Comparing methods with experiment: Curie-Weiss temperature

antifluorite K2ReCl6
- calculated, r2SCAN+rVV10: -106 K
- lab: -88 K (magnetic susceptibility)
- lab: -55 K

Mn(N2H5)2(SO4)2 (P-1)
- calculated, r2SCAN+U+rVV10: -8.5 K
- lab: -5.5 K (powder, magnetic susceptibility)

rock-salt NiO
- calculated, r2SCAN linear response: -499 K
- lab: -1310 K
- lab: -1300 K (NaCl type)

half-Heusler GdPdBi
- calculated, r2SCAN+rVV10: -44 K
- lab: -49.6 K (from the magnetic susceptibility, on a single crystal)

pyrochlore Mn2Sc2O7
- calculated, r2SCAN+U: 88 K
- lab: 77 K

olivine LiFePO4
- calculated, r2SCAN+U: -56 K
- lab: -78 K (give or take 15, a mean over directions, from the magnetic susceptibility, on a single crystal)

Cr2F5 (C2/c)
- calculated, r2SCAN+U: -12 K
- calculated, r2SCAN+U fit to orders: -13 K
- lab: -95 K (from the magnetic susceptibility)

LaVO3 (Pnma)
- calculated, r2SCAN linear response: -10 K
- lab: -300 K (very approximate, Curie-Weiss law poorly obeyed)
- lab: -665 K

BaV10O15 (Cmce)
- calculated, r²SCAN: -248 K
- lab: -1156 K (magnetic susceptibility)

MnGa2O4 (Fd-3m)
- calculated, r2SCAN+U: -100 K
- lab: -128 K (spinel, tetrahedral-site term of two-term Curie-Weiss fit)
- lab: -154 K (cubic)

Rb2FeF5 (Pnma)
- calculated, r2SCAN+U: -128 K
- lab: -125 K (magnetic susceptibility)

Ba2CaOsO6 (Fm-3m)
- calculated, r²SCAN: 148 K
- lab: -156.2 K (from a fit above 100 K, by magnetic susceptibility, on a polycrystal)
- lab: -156 K (double perovskite)